DFT results

- NaLiAl2Se4 in I-4: LDA mean atomic volume 23.9 A^3/atom
- orthorhombic ordered Ga0.75Al0.25P0.25As0.75 in Amm2, +1.5% biaxial strain in the (001) plane: PBEsol+D3(BJ) lowest zone-center optical phonon frequency (negative if imaginary) 56.75 cm-1
- tetragonal MnNi2Al3 in P4/mmm: r2SCAN (remark: doubtful) B0 130 GPa
- trigonal Sn2Ge3C in P3m1, +1.2% biaxial strain in the (10-10) plane: LDA calculated energy band gap 0.00 eV
- T′-La2CuO4 in I4/mmm: AM05 electronic DOS in a window of about ±0.2 eV centered on the Fermi energy 0.157 states/eV per atom
- monoclinic Si3C in C2/m: PBEsol lattice parameter along the a axis 12.74 Å, b lattice parameter 3.334 Å, cell length c 6.084 Å, density ρ 2.739 g/cm³, ⟨dNN⟩ 1.961 Å, conventional unit cell angle β 115.4 degrees
- BaAl2O4 in Ama2, +1% biaxial strain in the (001) plane: PBEsol lowest zone-center optical phonon frequency (negative if imaginary) 33.89 cm-1, mean electronic dielectric constant ε∞ 3.084, n_avg (long-wavelength limit, mean over directions) 1.756; vs lab value: unstrained BaAl2O4 (P63): refractive index = 1.683 (at 589 nm)
- tetragonal Nb2Ni in I4/mcm: HSE06 (remark: without LO-TO splitting) ω_max(Γ) 336 cm-1
- monoclinic K3Au3H4F2 in Cm: r2SCAN polycrystalline transverse sound velocity 0.788 km/s, ΘD (elastic) 95.76 K
- NaBiTi2O6 in Imm2: sX-LDA calculated energy band gap 3.65 eV; vs lab value: NaBiTi2O6 (alloy, R3c): band gap = 3.26 eV (diffuse reflectance)
- NbW3S2Se6 in P3m1: r²SCAN+D3(BJ) calculated energy band gap 0.00 eV
- monoclinic ordered Ba0.5Ca0.5InAs0.5P0.5 in C2/m: r2SCAN (remark: without LO-TO splitting) ω_max(Γ) 274 cm-1
- triclinic Ge3PO4F3 in P1: r2SCAN directionally averaged hole effective mass (harmonic mean) 2.085 m_0, G_VRH 9.33 GPa, modulus of elasticity (Hill average) 22.57 GPa, Poisson's ratio (Voigt–Reuss–Hill average) 0.209, longitudinal sound velocity vl (polycrystalline) 2.727 km/s
- Mn4HgSTe4 in R3m, on the lattice of Mg4HgSTe4: HSE12 net magnetization 2.00 μ_B/atom
- rhombohedral lanthanum dibromide in R3m, +1.2% biaxial strain in the (0001) plane: optB88-vdW mean atomic volume 34.1 A^3/atom; vs lab value: unstrained LaBr2 (P63/mmc): volume = 33.71 Å³/atom (diffraction)
- LaCo2B2 in I4/mmm: r2SCAN mean atomic volume 13.2 A^3/atom
- tetragonal ordered Ga0.5Al0.5P in P-4m2, +1% biaxial strain in the (001) plane: r2SCAN (remark: without LO-TO splitting) ω_max(Γ) 435 cm-1
- orthorhombic LaYPdCu in Amm2: HSE06 calculated energy band gap 0.00 eV
- D03 trimanganese silicide, -3.6% uniaxial strain along [001], other dimensions held: HSE06 calculated energy band gap 0.00 eV; vs lab value: unstrained Mn3Si (Fm-3m): band gap = 0 eV (a metal, no gap)
- triclinic BaSrB2O5 in P1: PBEsol (remark: doubtful) directionally averaged hole effective mass (harmonic mean) 3.310 m_0
- rhombohedral LaCuO3 in R-3c, +2.4% uniaxial strain along [11-20], other dimensions held: PBEsol (remark: without LO-TO splitting) ω_max(Γ) 561 cm-1
- BaAgO2 in P4/mmm: HSE06 electronic DOS in a window of about ±0.4 eV centered on the Fermi energy 0.133 states/eV per atom
- SrCa3S4 in P4/mmm, -1.5% uniaxial strain along [110]: DD-r²SCANH calculated lowest direct bandgap 4.145 eV
- tetragonal AgZn2InS4 in I-42m: r²SCAN+rVV10 calculated lowest direct bandgap 1.508 eV
- orthorhombic ordered GeS0.25Se0.5Te0.25 in Cmmm: SevenNet-0 (machine-learned potential) lowest zone-center optical phonon frequency (negative if imaginary) -116.9 cm-1
- In3GaBi4 in P-4m2: LDA electronic DOS in a window of about ±0.2 eV centered on the Fermi energy 0.152 states/eV per atom
- tetragonal CaPtMnSi2 in I-4m2: PBEsol mean atomic volume 16.2 A^3/atom
- cubic PbTiF6 in Fm-3m: LDA B0 64 GPa
- NaLiBe2Sb2 in P-3m1: MACE-MPA-0 (machine-learned potential) elastic constant C44 16.85 GPa, Poisson's ratio (Voigt–Reuss–Hill average) 0.296, longitudinal sound velocity vl (polycrystalline) 4.248 km/s, polycrystalline transverse sound velocity 2.288 km/s, ΘD (elastic) 282.1 K
- monoclinic strontium indate in P2_1/m: AK13 mean electronic dielectric constant ε∞ 3.523, n_avg (long-wavelength limit, mean over directions) 1.877
- trigonal Ba3SrNb2O9 in P-3m1, +1% uniaxial strain along [11-20]: DD-RSH-CAM calculated lowest direct bandgap 5.751 eV
- chalcopyrite ZnGeSb2 in I-42d: PET-OMAD-S+D3(BJ) (machine-learned potential) heat of formation 0.09 eV per atom